First-principles data

Q: What does r2SCAN+U+rVV10 give for monoclinic MnTiBr5 (C2/m)?
A: The maximum atomic magnetic moment μ_max is 4.47 μB, the volume magnetization μ0M is 0.00 T and the energy of the lowest non-ferromagnetic order relative to the ferromagnetic state is -7 meV per magnetic atom.

Q: What does r2SCAN+U give for rhombohedral MnV2O7 (R-3)?
A: The maximum atomic magnetic moment μ_max is 2.56 μB, the volume magnetization μ0M is 0.00 T and the energy of the lowest non-ferromagnetic order relative to the ferromagnetic state is -1 meV per magnetic atom.

Q: What does r²SCAN give for LiCa2Ir3 (R-3m)?
A: The maximum atomic magnetic moment μ_max is 0.48 μB, the volume magnetization μ0M is 0.14 T, the spin polarization ratio at the Fermi energy (absolute value) is 32 % and the energy of the lowest non-ferromagnetic order relative to the ferromagnetic state is 2 meV per magnetic atom.

Q: What does r²SCAN give for elpasolite Cs2LiCeBr6?
A: The maximum atomic magnetic moment μ_max is 1.01 μB, the volume magnetization μ0M is 0.03 T and the energy of the lowest non-ferromagnetic order relative to the ferromagnetic state is 0.0 meV per magnetic atom.

Task: estimate the r2SCAN+U result for Na2CoSi4O10 (P-1) (remark: the magnetic order is undecided).
Answer: maximum atomic magnetic moment μ_max 2.59 μB, volume magnetization μ0M 0.16 T and energy of the lowest non-ferromagnetic order relative to the ferromagnetic state 0.0 meV per magnetic atom

Task: estimate the r²SCAN result for VMnP2 (Pmn21).
Answer: maximum atomic magnetic moment μ_max 3.27 μB, volume magnetization μ0M 0.00 T, spin polarization ratio at the Fermi energy (absolute value) 0.0 % and energy of the lowest non-ferromagnetic order relative to the ferromagnetic state -25 meV per magnetic atom

Task: estimate the r2SCAN+rVV10 result for rhombohedral LiCuNi2O6 (R3).
Answer: maximum atomic magnetic moment μ_max 0.87 μB, volume magnetization μ0M 0.27 T and energy of the lowest non-ferromagnetic order relative to the ferromagnetic state 11 meV per magnetic atom

Q: What does r²SCAN give for FeCoB (Fmmm)?
A: The maximum atomic magnetic moment μ_max is 2.40 μB, the spin polarization ratio at the Fermi energy (absolute value) is 59 % and the energy of the lowest non-ferromagnetic order relative to the ferromagnetic state is 102 meV per magnetic atom.

Task: estimate the PBE result for orthorhombic MnOs (Pnma).
Answer: maximum atomic magnetic moment μ_max 0.80 μB, volume magnetization μ0M 0.00 T, spin polarization ratio at the Fermi energy (absolute value) 0.0 % and energy of the lowest non-ferromagnetic order relative to the ferromagnetic state -1 meV per magnetic atom

Q: What does r2SCAN+U+rVV10 give for orthorhombic RbFeCl4 (Amm2)?
A: The maximum atomic magnetic moment μ_max is 3.94 μB, the volume magnetization μ0M is 0.00 T and the energy of the lowest non-ferromagnetic order relative to the ferromagnetic state is -210.3 meV per magnetic atom.

Task: estimate the r²SCAN result for Gd2Mo2C3 (C2/m).
Answer: maximum atomic magnetic moment μ_max 6.96 μB, volume magnetization μ0M 0.00 T, spin polarization ratio at the Fermi energy (absolute value) 0.0 % and energy of the lowest non-ferromagnetic order relative to the ferromagnetic state -4 meV per magnetic atom

Task: estimate the r²SCAN result for CrFe2GaGe2 (Amm2) (remark: the magnetic order is undecided).
Answer: maximum atomic magnetic moment μ_max 2.30 μB, volume magnetization μ0M 0.00 T, spin polarization ratio at the Fermi energy (absolute value) 0.0 % and energy of the lowest non-ferromagnetic order relative to the ferromagnetic state -2 meV per magnetic atom

Task: estimate the PBEsol result for monoclinic NiV2O6 (P2_1/c).
Answer: maximum atomic magnetic moment μ_max 1.32 μB, volume magnetization μ0M 0.00 T and energy of the lowest non-ferromagnetic order relative to the ferromagnetic state -9 meV per magnetic atom

Q: What does r²SCAN give for cubic Mn2ZnAs4 (Fd-3m)?
A: The maximum atomic magnetic moment μ_max is 3.10 μB, the volume magnetization μ0M is 0.47 T, the spin polarization ratio at the Fermi energy (absolute value) is 27 % and the energy of the lowest non-ferromagnetic order relative to the ferromagnetic state is 44 meV per magnetic atom.

Task: estimate the PBE result for CaMnGe (P4/nmm).
Answer: maximum atomic magnetic moment μ_max 3.32 μB, volume magnetization μ0M 0.00 T, spin polarization ratio at the Fermi energy (absolute value) 0.0 % and energy of the lowest non-ferromagnetic order relative to the ferromagnetic state -224 meV per magnetic atom
Measurements on it find an ordered moment of 3.34 μB (powder, for Mn, neutron diffraction).

Q: What does r²SCAN give for tetragonal UIr2Be2 (I4/mmm)?
A: The maximum atomic magnetic moment μ_max is 2.21 μB, the volume magnetization μ0M is 0.00 T, the spin polarization ratio at the Fermi energy (absolute value) is 0.0 % and the energy of the lowest non-ferromagnetic order relative to the ferromagnetic state is -23.8 meV per magnetic atom.